Simulation summary

According to r2SCAN meta-GGA, AlCo3Nb2 (P6_3/mmc) has a magnetic moment of 1.09 μB/atom. According to the study of a defect (r2SCAN+rVV10, against HSE06's band edges, with one trapped carrier's self-interaction removed), Te substituting for I (TeI) in Ge2I6Zn (Fdd2) has a ΔEf of the defect at midgap under optimal growth conditions for its formation of 0.06 eV. At the r2SCAN meta-GGA level, the Co15Fe8Ti8(111) surface (F-43m) shows a γ_surf of 2.48 J m-2. At the r2SCAN meta-GGA level, As3KSi3Ti3 (Fmmm) shows a magnetic moment of 0.00 μB/atom. According to r2SCAN meta-GGA, BiCsO6W (Pnma) has a ΔEf of -1.81 eV atom⁻¹. According to DD-RSH-CAM with spin-orbit coupling, AlB6O18Sr6Y (R-3) has a calculated Eg^dir − Eg (DD-RSH-CAM) of 0.01 eV. According to r2SCAN+rVV10, Mg3N4W (Pmc2_1) has a shear modulus of 65 GPa and a Young's modulus E of 168 GPa. At the evGW0 level, As4ClCs3O12Ta2 (P-1) shows a calculated Eg of 5.65 eV. At the r2SCAN meta-GGA level, the H10MgRb2Si2Zn2(111) surface (C2/c) (remark: perhaps lowered by a distortion) shows a γ_surf of 0.27 J m-2. According to r2SCAN meta-GGA, GaHfTe (P4/nmm) has a weighted surface energy of the Wulff shape of 0.46 J m-2, a relative area of the most exposed facet family in the Wulff construction of 62 %, a flatness of the Wulff polyhedron of 3.64, an elongation of the Wulff polyhedron of 1, a particle sphericity from the Wulff construction of 0.70 and a formation energy at a particle size of 5 nm of -0.521 eV atom⁻¹. At the r2SCAN+U level, Mn5O8 (P4_332) shows a magnetic moment of 0.69 μB/atom. According to r2SCAN meta-GGA, the (10-2) surface of PtRhO4 (P2/m) has a work function of 6.22 eV. At the r2SCAN+rVV10 level, alpha-As2Te3 (C2/m) shows a V/N of 29.4 Å³/atom. Experiment gives it a volume of 28.45 Å³/atom (diffraction). At the r2SCAN+rVV10 level, the CdCsSe3Y(010) surface (Cmcm) shows an IP of 3.33 eV. At the band alignment (HSE06, as a correction to r2SCAN+rVV10) level, the Ca4F30MgSn5(-211) surface (P-1) (against: CdTe) shows a HSE06 CBO vs. CdTe at the lowest-energy facet of 0.39 eV, a HSE06 valence band offset (hole barrier) from CdTe at the most stable surface of 5.71 eV and a lower of the HSE06 electron and hole injection barriers from CdTe of 0.39 eV. According to DFT (PBEsol), the Re5W3Zr4(11-20) surface (R-3m) has a γ_surf of 3.14 J m-2.